{"formula": "hexagonal SmCuCd", "sg": "P-62m, no. 189", "xc": "DFT-r2SCAN", "formation enthalpy [eV atom⁻¹]": -0.31}
{"formula": "calcite-type InBO3", "sg": "R-3c", "case": "neutral O vacancy", "xc": "r2SCANh", "change in net magnetic moment per vacancy [μ_B]": 0.00}
{"formula": "Th2NiRu", "sg": "Fm-3m", "case": "(331) surface, no spin", "xc": "DFT-r2SCAN", "remark": "perhaps lowered by a distortion", "surface energy σ [J/m2]": 1.00}
{"formula": "Ag2BeSnSe4", "sg": "I-42m", "xc": "DFT-HSE06", "theoretical direct band gap [eV]": 0.73, "theoretical band gap including spin-orbit coupling [eV]": 0.63}
{"formula": "trigonal Cd2CoBr6", "sg": "P-31m, no. 162", "xc": "r2SCAN+rVV10", "theoretical density [g/cm3]": 5.14, "decomposition energy (negative if stable) [meV atom⁻¹]": 12, "crystal binding energy relative to isolated atoms [eV atom⁻¹]": 2.73}
{"formula": "hexagonal GdNi2Zn3 (11-21)", "sg": "P6/mmm, no. 191", "xc": "DFT-r2SCAN", "surface energy σ [J/m2]": 1.47}
{"formula": "beta-NaFeO2-type lithium gallium sulfide", "xc": "r2SCAN+rVV10", "atomic volume [Å³ per atom]": 19.8, "experimental value": "volume 20.01 Å³/atom (diffraction)"}
{"formula": "tetragonal BeGa2SiN4", "sg": "I-4, no. 82", "xc": "DFT-HSE06", "theoretical band-gap energy [eV]": 4.70}
{"formula": "hexagonal HfCoGa (10-11)", "sg": "P-62m, no. 189", "xc": "DFT-r2SCAN", "surface energy σ [J/m2]": 2.16}
{"formula": "orthorhombic Y2Zn3 (0 1 0)", "sg": "Cmcm, no. 63", "xc": "DFT-r2SCAN", "surface energy σ [J/m2]": 0.92}
{"formula": "tetragonal LaCu2Sn2 (1 1 1)", "sg": "P4/nmm, no. 129", "xc": "DFT-r2SCAN", "workfunction [eV]": 3.87}
{"formula": "monoclinic VRuP2", "sg": "P21/m, no. 11", "xc": "DFT-r2SCAN", "shear modulus [GPa]": 100, "modulus of elasticity in tension [GPa]": 245}